Formula, Symmetry, System, lab value, Functional, Theoretical band gap [eV]
ZrSeS, "P3m1, no. 156", using the r2SCAN-rVV10 relaxed structure, "ZrSeS (alloy, P-3m1): band gap = 1.32 eV (optical absorption)", DD-RSH-CAM with spin-orbit coupling, 1.27
vacancy-ordered double perovskite rubidium hexabromotellurate(IV), -, using the r2SCAN-rVV10 relaxed structure, "optical gap = 2.07 eV (powder, UV-visible absorption edge)", mBJ, 2.33